DFT results

NbCo3Al2 (P4/mmm)
functional: PBEsol
density: 7.445 g/cm³
mean distance to the nearest neighbour: 2.473 Å
lattice constant a: 2.774 Å
lattice constant c: 9.380 Å
mean distance from the Nb site to its 8 nearest neighbours: 2.655 Å

Ni6Ru4Co3Fe (Pm, no. 6)
functional: r2SCAN+rVV10
magnetic moment: 0.95 μB/atom

Nb2Ta2C3 (C2/m, no. 12)
functional: RPA@r2SCAN
formation energy: -0.71 eV/atom

Co7Ta (Fm-3m, no. 225)
functional: PET-OMat-S (machine-learned potential)
remark: without LO-TO splitting
highest zone-center phonon: 257 cm-1

MgAsP (C222, no. 21), +2.25% shear, axes [001] and [010]
functional: HSE06
calculated smallest direct gap: 1.751 eV
median energy of the optical transitions: 4.956 eV
energy relative to the unstrained cell: 1.099 meV/atom
shear stress: 0.684 GPa

AgNi3 (Pmm2, no. 25)
functional: HSEsol
density of states within about 0.2 eV of the Fermi level: 0.317 states/eV per atom
spin polarisation near the Fermi level: -31.42 %
largest spin moment on one atom: 0.891 μB

Cs2InBr5 (P4/mmm), on the lattice of Cs2InCl5
functional: DD-r2SCANH
calculated band gap: 4.36 eV

Hf3S2SeTe3 (R3)
functional: BEEF-vdW
volume: 29.2 Å³/atom

TaAuS3 (Cmcm, no. 63)
functional: PBEsol
density of states within about 0.2 eV of the Fermi level: 0.052 states/eV per atom

Y2IrPd3 (R-3m), at 12 GPa
functional: PET-MAD-S 1.6 (machine-learned potential)
volume: 17.0 Å³/atom

Sn2Ta (Fddd, no. 70)
functional: PBEsol
volume: 21.9 Å³/atom
measured: volume = 22.04 Å³/atom (diffraction)

Sn2TeSe6 (P-31m, no. 162)
functional: rev-vdW-DF2
remark: doubtful: the gap is so narrow that the bands may be crossed or inverted
calculated smallest direct gap: 0.880 eV

CaTiO3 (P4/mbm)
functional: N12-SX
calculated band gap: 3.48 eV
measured: CaTiO3 (Pnma): band gap = 3.5 eV (powder)

Zr2HfInN4 (P2/m, no. 10)
functional: PBEsol
density: 9.253 g/cm³
mean distance to the nearest neighbour: 2.269 Å
lattice constant a: 5.598 Å
lattice constant b: 3.209 Å
lattice constant c: 5.641 Å
β of the conventional cell: 109.6 °

In2Sc2P3F3 (C2, no. 5), uniaxial strain ∥ [010]: +3%
functional: sX-LDA
calculated smallest direct gap: 1.045 eV

ZrTiSe6 (P-1)
functional: HISS
calculated band gap: 1.08 eV

Na3BrI2 (Cm), P1 order
functional: PET-OMat-S (machine-learned potential)
volume: 42.6 Å³/atom

CdHgZn2S4 (I-42m)
functional: PET-MAD-S 1.6 (machine-learned potential)
shear modulus (Hill average): 21.74 GPa
Young's modulus (Hill average): 58.75 GPa
elastic constant C11: 81.13 GPa
elastic constant C12: 55.87 GPa
elastic constant C13: 58.12 GPa
elastic constant C33: 86.19 GPa

D022 Pd3Ta (I4/mmm, no. 139)
functional: PBEsol
bulk modulus: 240 GPa

ordered Cs2AuAs0.5Sb0.5 (Amm2, no. 38)
functional: PET-OMat-S (machine-learned potential)
volume: 41.4 Å³/atom

Zn3Cd2MgTe6 (Cm, no. 8)
functional: PET-OMat-S (machine-learned potential)
lowest optical phonon at the zone centre (negative if imaginary): 31.98 cm⁻¹

NaKFrSb (P-3m1, no. 164)
functional: PBEsol
volume: 41.7 Å³/atom

NiTi4Hf2Sb (Pm, no. 6), -1.6% biaxial strain parallel to (100)
functional: r2SCAN
volume: 17.2 Å³/atom

Sn2Cu2AgAu2 (C2/m, no. 12)
functional: LDA
formation energy: 0.00 eV/atom

LiNaGeTeO6 (R3, no. 146)
functional: evGW0@r2SCAN
calculated band gap: 6.59 eV

Al3GaIn3Sb7 (R3m, no. 160)
functional: HSE06
calculated smallest direct gap: 0.671 eV

ZnSr3O4 (Amm2, no. 38)
functional: LDA
remark: doubtful: it includes the strain energy of another functional's geometry
formation energy: -2.46 eV/atom

FeNaRb2Br6 (Immm, no. 71), moments aligned ↑↑↓
functional: HSE06
magnetic moment: 0.17 μB/atom

NiRb2Br5 (I4mm, no. 107)
functional: PET-OMat-S (machine-learned potential)
bulk modulus: 11 GPa

NpCuSe2 (P21/c)
functional: LDA
formation energy: -0.60 eV/atom

MnSr2O3 (C2/c, no. 15), -1% biaxial strain parallel to (001)
functional: r2SCAN
remark: not the ground state
electron effective mass: 0.75 m_e

PtSnS4 (P-3m1, no. 164)
functional: rev-vdW-DF2
calculated smallest direct gap: 1.174 eV